First-principles data

Compound & Symmetry & System & expt. & Theory & Remark & Result \\
\hline
β-zinc pyrovanadate & - & - & - & r2SCAN+rVV10 & - & STH level depth 1.55 eV; stabilisation energy of the self-trapped hole relative to the delocalised hole 0.27 eV \\
Al24 O48 S1 Se3 Sr16 & F$\bar{4}$3m, #216 & - & - & DFT (r2SCAN) & - & net magnetic moment μ 0.00 Bohr magnetons per atom \\
Ag5 Cd1 Li6 & C2/m, #12 & - & - & DFT (r2SCAN) & - & average volume per atom 16.0 Å^3/atom \\
Au2 Pd3 & P2$_1$/m, #11 & - & - & DFT (r2SCAN) & - & average vacancy-set energy 1.06 eV \\
fcc elemental terbium & - & treated as non-magnetic & Tb (P63/mmc): volume 32.13 Å³/atom (diffraction) & DFT (r2SCAN) & - & average volume per atom 31.9 Å^3/atom \\
N2 Sr1 Ti1 & P4/nmm, #129 & - & - & DD-r2SCANH with spin-orbit coupling & - & excess of the smallest direct bandgap over the fundamental bandgap at the DD-r2SCANH level 0.00 eV \\
PbZr4S8 & R-3m & neutral S vacancy, S-rich & - & r2SCAN+rVV10 & - & formation energy E$_f$ 3.58 eV \\
bismuth arsenide & R3m, #160 & - & - & r2SCANh & - & computed VBM–CBM gap 0.13 eV \\
pyrochlore Hg$_2$Ru$_2$O$_7$ & - & (110) slab & - & DFT (r2SCAN) & - & surface energy per unit area 0.99 J m-2 \\
C4 Sc3 & P4/mnc, #128 & temperature: 1600 & - & PET-MAD, by classical dynamics at 300 K & - & coefficient of linear thermal expansion (CLTE) at 300 K from MD simulations using a universal machine-learning potential 9.8 10⁻⁶/K \\
O11 Zr6 & Pmm2, #25 & O self-interstitial ($\mathrm{O_{i}}$) & - & the study of a defect (r2SCAN, against HSE06's band edges) & - & defect formation energy (DFE) with E$_F$ at the center of the band gap, under defect-favoring growth conditions -1.11 eV; midgap interstitial formation energy E$_{form}$ relative to the elemental phase -6.53 eV \\
Ga1 O6 Ta1 Ti1 & P4$_2$nm, #102 & - & - & hybrid DFT (HSE06) & - & computed VBM–CBM gap 3.56 eV \\
CrAu5 & Cmmm & (010) surface & - & DFT (r2SCAN) & - & energy of hydrogen adsorption with the regularized-restored SCAN (r²SCAN) functional 0.16 eV; energy of nitrogen adsorption with the regularized-restored SCAN (r²SCAN) functional 2.04 eV; r2SCAN adsorption energy of H relative to that of N -1.89 eV \\
Ge2 Sb2 Se5 & P$\bar{3}$m1, #164 & - & - & r2SCAN+rVV10 & - & surface selenium vacancy formation energy 1.60 eV \\
Cs1 Nb6 S8 & P$\bar{3}$, #147 & - & - & DFT (r2SCAN) & - & shear modulus G 64 GPa; Young modulus 157 GPa \\
ordered Hf$_{0.0625}$Zr$_{0.9375}$O$_2$ & P1, #1 & - & - & DFT (r2SCAN) & - & mass per unit volume 6.04 g/cm^3; E$_{compound}$ − E$_{competing}$ phases 0 meV atom⁻¹; E$_{coh}$ 7.55 eV/atom \\
Hg2 Se3 Zn1 & Cc, #9 & S interstitial ($\mathrm{S_{i}}$) & - & r2SCAN+rVV10 & - & binding energy for single-S insertion -1.17 eV; volume occupied by a single inserted S atom 20.3 Å3; change in total cell magnetisation on addition of one sulfur atom 0.00 Bohr magnetons \\
c-Zr3N4 & I-43d & interstitial Zn & - & DFT (r2SCAN) & may include the filling of a band & binding energy for single-Zn insertion -6.71 eV; voltage for inserting one zinc atom -3.36 V \\
Al1 Li1 Ni3 O5 & Cm, #8 & - & - & r2SCAN+U & - & shear modulus G 116 GPa; Young modulus 289 GPa \\
Fe7 Hf2 & C2/m, #12 & - & - & DFT (r2SCAN) & - & average volume per atom 13.7 Å^3/atom \\
Nb5Ga3 & I4/mcm & - & formation enthalpy -212 kJ/mol (give or take 0.018, by direct synthesis calorimetry) & DFT (r2SCAN) & - & E$_f$ -0.41 eV/atom \\
Cd2 N1 Ti4 & Fd$\bar{3}$m, #227 & - & - & r2SCAN+rVV10, harmonic & - & r2SCAN frequency of the lowest optical mode at Γ (negative values denote imaginary frequencies) 48 cm⁻¹; highest Γ-point phonon frequency without LO-TO splitting (r2SCAN) 443 cm⁻¹; min. cell-doubling phonon freq. (r2SCAN, imaginary as negative) 40 cm⁻¹; frequency of the most unstable phonon mode from r2SCAN (negative, or 0 if all modes are stable) 0 cm⁻¹; ω$_{max}$ (r2SCAN) 443 cm⁻¹; mode-averaged phonon frequency ω$_{avg}$ from the r2SCAN meta-GGA 221 cm⁻¹ \\
K$_2$Cd(SeO$_4$)$_2$·2H$_2$O & P$\bar{1}$, #2 & (103) slab & - & DFT (r2SCAN) & - & surface energy per unit area 0.29 J m-2 \\
As2 O8 Sr1 Ti1 & C2/m, #12 & - & - & hybrid DFT (HSE06) & - & average volume per atom 14.1 Å^3/atom \\